Calculated properties

r2SCAN gives tetragonal Be2GeS4 (space group P-42m) a bulk modulus K of 72 GPa. r2SCAN predicts that SnICl (space group P3m1) has a bulk modulus K of 10 GPa. r²SCAN+rVV10 gives orthorhombic In4TeSe2 (space group Pnnm) a bulk modulus K of 32 GPa. r²SCAN+rVV10 predicts that CuCrTiS4 (space group P4122) has a bulk modulus K of 101 GPa. r2SCAN predicts that V2H (space group P42/mnm) has a bulk modulus K of 201 GPa. Experiment gives VH0.5 (alloy) a bulk modulus of 193.5 GPa (298 K, DAC XRD compression). r2SCAN gives hexagonal W5Mo4Re3C12 (space group P-6) a bulk modulus K of 402 GPa. r2SCAN gives orthorhombic Sn3SbO8 (space group Immm) a bulk modulus K of 195 GPa. r²SCAN+rVV10 predicts that monoclinic Rb8In27Sb19 (space group C2) has a bulk modulus K of 35 GPa. r²SCAN+rVV10 predicts that rhombohedral PtSb2Te5 (space group R-3m) has a bulk modulus K of 36 GPa. r²SCAN+rVV10 gives pyrite-type stannic oxide a bulk modulus K of 235 GPa. In experiments on it, the bulk modulus is 252 GPa (powder, multi-anvil X-ray diffraction). LDA gives monoclinic NaLaScTaO6 (space group Pc) a bulk modulus K of 169 GPa. r2SCAN predicts that MgNi3Rh3P4 (space group P-6m2) has a bulk modulus K of 203 GPa.